First-principles data

Q: What does MACE-MPA-0 (machine-learned potential) give for W₂Ru₄IrPt [Amm2, #38]?
A: The shear modulus (Hill average) is 179.2 GPa, the Young's modulus (Hill average) is 462.4 GPa, the highest zone-centre vibration of the computed cell is 218.0 cm⁻¹, the energy of mixing from WRu2Ir and WRu2Pt in the Cmcm structure is 0.169 meV/atom, the Poisson's ratio (Hill average) is 0.290 and the longitudinal speed of sound in a polycrystal is 6.071 km/s.

Q: What does HSEsol give for a neutral B vacancy in CaRuB [P4/nmm] (24-atom cell)?
A: The density of states within about 0.4 eV of the Fermi level is 0.521 states/eV per atom.

Task: estimate the mBEEF result for the (100) surface of Pt2Pd4In [C2/m] (8.6 Å film).
Answer: calculated band gap 0.00 eV

Q: What does HSE06 hybrid DFT give for GdCu₂Ge₂ [I4/mmm, #139]?
A: The calculated band gap is 0.00 eV.

Task: estimate the optB88-vdW result for P_S in TiS₂ [I4₁/amd, #141] (sublattice concentration 1/32).
Answer: calculated gap between filled and empty levels 0.000 eV

Task: estimate the r2SCAN meta-GGA result for Hᵢ[0] in Y₈As₃PS₃ [R-3m, #166] (30-atom simulation cell).
Answer: largest shift of a host atom 0.082 Å

Q: What does DFT (PBEsol) give for Zn₂SiO₄ [I-42d, #122]?
A: The energy of formation is -2.10 eV per atom.
In the lab, Zn2SiO4 (R-3) shows a formation enthalpy of -1643 kJ/mol (298 K, Kubaschewski's thermochemical tables).

Q: What does HSE06 hybrid DFT give for NbPt₂ [Immm, #71]?
A: The density of states within about 0.4 eV of the Fermi level is 0.436 states/eV per atom.

Task: estimate the DFT (PBEsol) result for Va_Sc[0] in Sc₂Co₂Si [C2/m, #12] (35-atom simulation cell).
Answer: density of states within about 0.4 eV of the Fermi level 0.906 states/eV per atom

Task: estimate the optPBE-vdW result for Ga_Y[0] (14-fold site) in Y₄Ag₂InGa [R-3m, #166] (32-atom simulation cell).
Answer: density of states within about 0.4 eV of the Fermi level 0.727 states/eV per atom

Task: estimate the MS-PBEl result for an AgAl(001) slab [Fd-3m, #227] (8.0 Å slab).
Answer: work function 4.26 eV

Task: estimate the r2SCAN meta-GGA result for WMo₂Cr [F-43m, #216] (remark: doubtful: the moment doesn't fit the electron count, so bands are partly filled on this k-mesh).
Answer: largest spin moment on one atom 0.844 μB